Compound; Space group; Case; Theory; Remark; Result; lab value
tungsten digermanide; I4/mmm, no. 139; [110] axis strained by +1%, remaining dimensions unchanged; optB88-vdW; -; lowest Γ-point phonon frequency excluding acoustic modes (imaginary reported as negative) 142.8 cm^-1; -
ZnNi2Ga; P4/mmm, no. 123; -; DFT (PBEsol); -; lowest Γ-point phonon frequency excluding acoustic modes (imaginary reported as negative) 156.4 cm^-1; -
Rb2Na2HgAs2; R-3m, no. 166; in the unit cell of K2Na2HgAs2; PET-MAD-S 1.6 (machine-learned potential); -; lowest Γ-point phonon frequency excluding acoustic modes (imaginary reported as negative) 14.43 cm^-1; -
Ge8SiC; Imm2, no. 44; -; DFT (r2SCAN); -; lowest Γ-point phonon frequency excluding acoustic modes (imaginary reported as negative) 66.58 cm^-1; -
W3Cr; Fm-3m, no. 225; -; AM05; -; lowest Γ-point phonon frequency excluding acoustic modes (imaginary reported as negative) 176.8 cm^-1; -
RbHgBiBr3Cl3; P1, no. 1; -; DFT (r2SCAN); -; "lowest Γ-point phonon frequency excluding acoustic modes (imaginary reported as negative) 21.07 cm^-1; average high-frequency dielectric constant 3.232; directionally averaged long-wavelength refractive index 1.798"; -
In3AlP4; R3m, no. 160; -; DFT (PBEsol); -; "lowest Γ-point phonon frequency excluding acoustic modes (imaginary reported as negative) 44.58 cm^-1; average lattice thermal conductivity at 300 K 28.23 W/m·K; κ_L perpendicular to c at 300 K 31.97 W/m·K; directionally averaged lattice thermal conductivity at 300 K without isotope scattering 28.35 W/m·K"; -
SnSiGe2; P3m1, no. 156; uniaxially strained by +1.5% along [1-100]; GFN1-xTB (tight binding); -; lowest Γ-point phonon frequency excluding acoustic modes (imaginary reported as negative) 25.58 cm^-1; -
Hf4CN; Cmmm, no. 65; -; DFT (PBEsol); -; "lowest Γ-point phonon frequency excluding acoustic modes (imaginary reported as negative) 45.10 cm^-1; electron-phonon interaction constant lambda 0.339; electronic mean free path ℓ at 300 K 6.321 nm"; -
Ge2P2Te5; P-3m1, no. 164; in the unit cell of Ge2As2Te5; r²SCAN+rVV10; -; lowest Γ-point phonon frequency excluding acoustic modes (imaginary reported as negative) -126.9 cm^-1; -
silicon carbide; P3m1, no. 156; [11-20] axis strained by +3%, remaining dimensions unchanged; hybrid DFT (HSE06); -; lowest Γ-point phonon frequency excluding acoustic modes (imaginary reported as negative) 169.3 cm^-1; -
K3Ag3Sb2; R-3m, no. 166; -; PET-OMat-S+D3(BJ) (machine-learned potential); -; "lowest Γ-point phonon frequency excluding acoustic modes (imaginary reported as negative) 46.64 cm^-1; average lattice thermal conductivity at 300 K 0.593 W/m·K; κ_L perpendicular to c at 300 K 0.612 W/m·K; lattice contribution to the c-axis thermal conductivity at 300 K 0.554 W/m·K; directionally averaged lattice thermal conductivity at 300 K without isotope scattering 0.594 W/m·K"; -
Zr3Ga; Pm-3n, no. 223; -; MACE-MPA-0 (machine-learned potential); -; lowest Γ-point phonon frequency excluding acoustic modes (imaginary reported as negative) 84.07 cm^-1; -
Ba2AgAsO6; I4/m; -; SevenNet-l3i5 (machine-learned potential); doubtful: it relaxed to a cell whose proportions differ from the given one's by over 8%; lowest Γ-point phonon frequency excluding acoustic modes (imaginary reported as negative) 100.0 cm^-1; -
Ba3SSe2; P-3m1, no. 164; -; DFT (r2SCAN); -; "lowest Γ-point phonon frequency excluding acoustic modes (imaginary reported as negative) 60.84 cm^-1; average lattice thermal conductivity at 300 K 4.758 W/m·K; κ_L perpendicular to c at 300 K 4.707 W/m·K; lattice contribution to the c-axis thermal conductivity at 300 K 4.861 W/m·K; directionally averaged lattice thermal conductivity at 300 K without isotope scattering 4.815 W/m·K"; -
MgZn2Cl6; C2/m; -; PET-OMat-S+D3(BJ) (machine-learned potential); -; lowest Γ-point phonon frequency excluding acoustic modes (imaginary reported as negative) 61.76 cm^-1; -
Rb2LuAgCl6; Fm-3m, no. 225; -; CHGNet 0.3.0 (machine-learned potential); -; lowest Γ-point phonon frequency excluding acoustic modes (imaginary reported as negative) -38.97 cm^-1; -
Ta3Te; Pm-3n, no. 223; -; SevenNet-l3i5 (machine-learned potential); -; lowest Γ-point phonon frequency excluding acoustic modes (imaginary reported as negative) 77.75 cm^-1; -
LaTaN2O; Pmc21; -; DFT (r2SCAN); -; "lowest Γ-point phonon frequency excluding acoustic modes (imaginary reported as negative) 67.72 cm^-1; average lattice thermal conductivity at 300 K 5.302 W/m·K; directionally averaged lattice thermal conductivity at 300 K without isotope scattering 5.304 W/m·K"; -
Mg6CdO7; I4/mmm, no. 139; -; SevenNet-0 (machine-learned potential); -; lowest Γ-point phonon frequency excluding acoustic modes (imaginary reported as negative) 77.11 cm^-1; -
Ag2GaBSSe3; P1, no. 1; -; r²SCAN+D3(BJ)-ATM; -; "lowest Γ-point phonon frequency excluding acoustic modes (imaginary reported as negative) 34.01 cm^-1; average high-frequency dielectric constant 7.637; directionally averaged long-wavelength refractive index 2.764"; -
L12 titanium trialuminide; -; uniaxially strained by +0.5% along [110]; PET-OMAD-S (machine-learned potential); -; lowest Γ-point phonon frequency excluding acoustic modes (imaginary reported as negative) 249.2 cm^-1; -
LiNaSO4; I-4, no. 82; -; DFT (PBEsol); -; "lowest Γ-point phonon frequency excluding acoustic modes (imaginary reported as negative) 104.8 cm^-1; average high-frequency dielectric constant 2.138; directionally averaged long-wavelength refractive index 1.462; optical anisotropy Δn (n_e − n_o) 0.004"; LiNaSO4 (P31c): refractive index = 1.495 (powder, at 589 nm, along c, grain immersion in white light)
NiAu2Zn3; P4/mmm, no. 123; -; DFT (PBEsol); -; lowest Γ-point phonon frequency excluding acoustic modes (imaginary reported as negative) 54.30 cm^-1; -
La2Ru2GeSi; P4mm, no. 99; at 2 GPa; PET-OMAD-S (machine-learned potential); -; lowest Γ-point phonon frequency excluding acoustic modes (imaginary reported as negative) 89.47 cm^-1; -
Ti5NbCN5; P3m1, no. 156; -; DFT (PBEsol); -; lowest Γ-point phonon frequency excluding acoustic modes (imaginary reported as negative) 117.3 cm^-1; -
WMoRu; P4/nmm; -; SevenNet-l3i5 (machine-learned potential); -; lowest Γ-point phonon frequency excluding acoustic modes (imaginary reported as negative) 85.32 cm^-1; -
WMoRhCu; Pmmm; on the lattice of WMoRhPt; hybrid DFT (HSE06); -; lowest Γ-point phonon frequency excluding acoustic modes (imaginary reported as negative) 107.2 cm^-1; -
Ca2Co3Pt; R-3m; -; DFT (PBEsol); -; lowest Γ-point phonon frequency excluding acoustic modes (imaginary reported as negative) 112.3 cm^-1; -
Mo2Cr3Fe; R-3m, no. 166; uniaxially strained by -1.5% along [11-20]; hybrid DFT (HSE06); -; lowest Γ-point phonon frequency excluding acoustic modes (imaginary reported as negative) 89.36 cm^-1; -
BNbO4; F-43m; -; DFT (LDA); -; "lowest Γ-point phonon frequency excluding acoustic modes (imaginary reported as negative) 38.40 cm^-1; average high-frequency dielectric constant 2.833; directionally averaged long-wavelength refractive index 1.683; optical anisotropy Δn (n_e − n_o) 0.000"; -
Ni2B; P63/mmc; -; DFT (r2SCAN); -; lowest Γ-point phonon frequency excluding acoustic modes (imaginary reported as negative) 79.45 cm^-1; -